Calculated properties

According to HSE06, CsLuO<sub>6</sub>Ti<sub>2</sub> (space group Amm2, no. 38) (at 6 GPa) has a calculated energy band gap of 3.73 eV.
At the MACE-MPA-0 (machine-learned potential) level, AlGa<sub>5</sub>N<sub>6</sub> (space group P3m1, no. 156) (-1% [11-20] uniaxial strain) shows a V/N of 11.5 Å³/atom.
At the HSE06@PBE level, ordered Ga<sub>0.5</sub>Al<sub>1.5</sub>O<sub>3</sub> (space group R3, no. 146) (under +4.5% shear between [11-20] and [1-100]) shows a calculated E<sub>g</sub>^dir of 6.602 eV. In experiments on Ga0.5Al1.5O3 (alloy, R-3c), the band gap is 7.88 eV (film, XPS energy-loss onset).
At the PBE level, Cu<sub>3</sub>Zn<sub>7</sub> (space group C2, no. 5) (with the lattice vectors of Au<sub>7</sub>Cu<sub>3</sub>) shows a calculated energy band gap of 0.00 eV.
According to PET-OMat-S (machine-learned potential), AlNZr<sub>3</sub> (space group Pm-3m, no. 221) has a formation energy of -0.94 eV/atom.
At the revTPSS level, RuPd2Co3Si3 (space group Amm2) shows an average DOS within approximately ±0.2 eV of the Fermi level of 0.644 states/eV per atom, a spin polarisation of the electronic states near the Fermi level of -30.54 % and a largest atomic spin magnetic moment of 1.107 Bohr magnetons.
According to PBE, fluorite-type tin dioxide (space group Fm-3m, no. 225) has a calculated energy band gap of 0.16 eV. In experiments on SnO2 (rutile, P42/mnm), the band gap is 3.8 eV (powder, UV-vis-NIR diffuse reflectance).
According to PBEsol, Ba<sub>2</sub>NbO<sub>6</sub>Ti (space group P4/mmm, no. 123) has an average DOS within approximately ±0.2 eV of the Fermi level of 0.203 states/eV per atom, a Voigt–Reuss–Hill shear modulus of 110.2 GPa, an E<sub>Hill</sub> of 274.9 GPa, a VRH Poisson's ratio of 0.248, a longitudinal sound velocity v<sub>l</sub> (polycrystalline) of 7.104 km s⁻¹ and a transverse elastic wave velocity in the polycrystal of 4.113 km s⁻¹.
At the HSE06 level, SnBiSbTe4 (space group R3m) shows a calculated E<sub>g</sub>^dir of 0.571 eV.
According to GFN1-xTB (tight binding), CoNi<sub>2</sub>Si<sub>6</sub> (space group I4/mmm, no. 139) has a V/N of 14.4 Å³/atom.
At the WC level, CoFe<sub>6</sub>Ni<sub>5</sub> (space group P4/mmm, no. 123) (+3% isotropic strain within the (001) plane) (remark: doubtful: the average over energy may be far from the value at the Fermi level itself, and can even change the other way) shows an average DOS within approximately ±0.4 eV of the Fermi level of 0.840 states/eV per atom.
At the r2SCAN level, NbRu (space group P-6m2, no. 187) (with the lattice vectors of NbCu) shows an average DOS within approximately ±0.2 eV of the Fermi level of 1.190 states/eV per atom and a mean magnitude of the group velocity on the Fermi surface of 4.471 10⁵ m/s.
According to SevenNet-0 (machine-learned potential), laffittite (AgAsHgS<sub>3</sub>) has a V/N of 24.0 Å³/atom. As measured, AgAsHgS3 (Cc) has a volume of 21.86 Å³/atom (diffraction).
According to WC, PbFCl-type BaClF (at 4.5 GPa) has a hole conductivity effective mass (directional harmonic mean) of 1.295 m0.
According to PBE, ordered Mg<sub>0.5</sub>Zn<sub>0.5</sub>O (space group P3m1, no. 156) (P3m1 ordered phase, 50% dissimilar pairs) has a V/N of 12.3 Å³/atom.
At the PBE0 level, ordered HgS<sub>0.25</sub>Se<sub>0.5</sub>Te<sub>0.25</sub> (space group P3m1, no. 156) (remark: doubtful: the k-mesh, or the interpolation on it, may be too coarse) shows a calculated E<sub>g</sub>^dir of 0.702 eV.
According to PBEsol, Cu3TaAs2I2 (space group Cmm2) has a V/N of 23.9 Å³/atom.
At the MACE-MPA-0+D3(BJ) (machine-learned potential) level, 4H-ZnS (space group P63mc) shows a formation energy of -0.87 eV/atom. When ZnS (zinc blende, F-43m) is measured, the formation enthalpy is -203 kJ/mol (298 K).
According to PBE, BIn<sub>2</sub>PSb<sub>2</sub> (space group P3m1, no. 156) has a V/N of 26.8 Å³/atom.
According to rev-vdW-DF2, As<sub>2</sub>MoO<sub>8</sub>Si (space group Pm, no. 6) has a V/N of 14.6 Å³/atom.
At the PBEsol level, GaMn<sub>2</sub>Pt (space group Pmmm, no. 47) shows a V/N of 13.5 Å³/atom.
According to PBE, ordered TiGa<sub>0.5</sub>Al<sub>0.5</sub> (space group Cmmm, no. 65) (+0.75% [010] uniaxial strain) has a softest optical mode frequency at q = 0 (negative if unstable) of 128.1 cm⁻¹.
At the PBE level, NbSi<sub>4</sub>TiZr<sub>2</sub> (space group Pmmm, no. 47) shows an a of 3.760 Å, a lattice parameter b of 4.664 Å, a cell parameter along the c axis of 7.611 Å, a density of 5.419 g/cm³ and a mean nearest-neighbour (NN) spacing of 2.642 Å.
At the MACE-MPA-0 (machine-learned potential) level, Ru<sub>3</sub>Sb (space group Pmmn, no. 59) shows a formation energy of 0.13 eV/atom.